Computed values

tetragonal K$_{2}$CdCl$_{4}$ in No. 139 | PET-OMat-S (machine-learned potential) | volume per atom: 31 Å³ per atom
trigonal ordered Cd$_{0.5}$Zn$_{0.5}$S in No. 156 | PBEsol | bulk modulus K: 67 GPa
CsRb3Pd2C4 in Cm | PBE (remark: doubtful) | hole conductivity effective mass (directional harmonic mean): 0.541 m₀
zircon-type ScPO4 in I41/amd | PBE | calculated minimum direct band gap: 4.782 eV
trigonal ScAlAs$_{2}$ in No. 156 | PBEsol | long-wavelength index of refraction (isotropic average): 3.148
bcc Nb, 4 GPa | LDA (VWN) | calculated E$_{g}$: 0.0 eV [observed: Nb (Im-3m) at ambient pressure: band gap 0 eV (a metal, no gap)]
L12 Pd$_{3}$Au | r2SCAN (remark: doubtful) | average DOS within approximately ±0.4 eV of the Fermi level: 1.265 states/eV per atom
w-BN, (10$\bar{1}$0)-plane biaxial strain: -3.6% | non-SCC DFTB (tight binding) | volume per atom: 6 Å³ per atom [observed: unstrained BN (F-43m): volume 5.91 Å³/atom (diffraction)]